First-principles data

Crystal  Symmetry  Case  Functional  Remark  Result  expt.
YHf2B6  P6/mmm  (30-32) surface  DFT (r2SCAN)  -  vacuum work function 3.53 eV  -
HgZn3O4(100)  I-4m2, #119  -  r²SCAN+rVV10  about 0.7 eV more on a face of like energy; the crystal distorts in a learned potential  semi-local DFT ionization potential (IP) 6.11 eV; electron affinity at the semilocal level 5.06 eV  -
Mg3Zr4Si2  Amm2, #38  -  DFT (r2SCAN)  -  largest atomic magnetic moment 0.27 Bohr magnetons; Js 0.00 T; Fermi-level spin polarization magnitude 0.00 %; energy of the lowest non-ferromagnetic order relative to the ferromagnetic state -7 meV per magnetic atom  -
Y5AgSe8  C2/m, #12  -  DFT (r2SCAN)  -  incompressibility 51 GPa  -
Ni12In6TaTe12(010)  P-1, #2  -  DFT (r2SCAN)  on (010), next to Ni  ΔE‡_diss from CH4(g) (r²SCAN) 2.44 eV; final-state energy for CH4 dissociation onto adjacent sites (r2SCAN) 2.39 eV; TS energy for CH4 bond scission calculated with the r2SCAN meta-GGA 2.44 eV  -
Hf3Nb4N8  P63/mmc, #194  -  DFT (r2SCAN)  -  shear modulus μ 196 GPa; Young's modulus (Y) 475 GPa  -
BiCdO2I  P4mm, #99  -  r²SCAN+D4  -  calculated energy gap 2.10 eV  BiCdO2I (alloy, I4/mmm): band gap = 2.52 eV (nanostructure, optical absorption edge)
IrSiS  P21/c, #14  -  r²SCAN+rVV10  -  formation enthalpy -0.72 eV/atom  -
W2TeSe3  P63/mmc, #194  -  DFT (r2SCAN)  -  magnetic moment 0.00 μ_B/atom  -
Ga3AlN4  Pm, #6  -  G0W0 with spin-orbit coupling  -  calculated energy gap 4.11 eV  Ga3AlN4 (alloy, P63mc): band gap = 3.95 eV (film, 106 nm, 300 K, spectroscopic ellipsometry)
LaPd6ThS8  Pm-3, #200  -  DFT (r2SCAN)  -  cell volume per atom 19.3 Å3/atom  -
La4Pd2ThTe8(100)  I-4, #82  slab: large  the study of adsorption in HSE06 (starting from r²SCAN+rVV10's structures)  -  energy of adsorption of CO from the Heyd–Scuseria–Ernzerhof (HSE06) functional -0.62 eV  -